DFT results

monoclinic Au5Pd7 (space group C2/m), (11-4) facet
functional: r2SCAN meta-GGA
surface energy per unit area: 1.3 J/m2

monoclinic GaO6SbSr2 (space group C2/m)
functional: HSE06 hybrid DFT
computed energy band gap: 3.3 eV
experiment: GaO6SbSr2 (B-site ordered tetragonal double perovskite, I4/m): band gap 3.83 eV (powder, 300 K, diffuse reflectance)

orthorhombic B2NbW (space group Amm2)
functional: r²SCAN+rVV10
volume: 11 Å³/atom

cubic Ag3NbSe4 (space group P-43m)
functional: r2SCAN meta-GGA
elastic shear modulus: 10 GPa
Young's modulus: 27 GPa

CdAlSbTe (space group R3m)
functional: HSE06+D3
volume: 30 Å³/atom

orthorhombic CdGa4Sb4Se (space group Imm2)
functional: r2SCAN meta-GGA
theoretical density: 5.51 g/cc
energy relative to competing phases: 27 meV per atom
E_coh per atom: 2.82 eV/atom

orthorhombic AlMg4 (space group Immm), (001) facet
functional: r²SCAN+rVV10
surface energy per unit area: 0.9 J/m2

tetragonal ordered MgSe0.5S0.5 (space group P-4m2)
functional: diffusion Monte Carlo on cohesion (with LDA's fixed nodes, against r²SCAN+rVV10)
DMC correction to the cohesive energy: -0.13 eV/atom

monoclinic CdCuGaTe3 (space group Cm)
functional: HSE06 hybrid DFT
computed lowest direct bandgap: 0.87 eV
computed SOC-corrected band gap: 0.69 eV
theoretical density: 5.78 g/cc
energy relative to competing phases: 22 meV per atom

hexagonal GeHfRh (space group P-62m)
functional: r2SCAN meta-GGA
ΔEf: -0.9 eV/atom

orthorhombic BiSc5Te4 (space group Immm)
functional: r2SCAN meta-GGA
bulk elastic modulus: 66 GPa

triclinic Bi2La4O9 (space group P1)
functional: HSE06 hybrid DFT
volume: 20 Å³/atom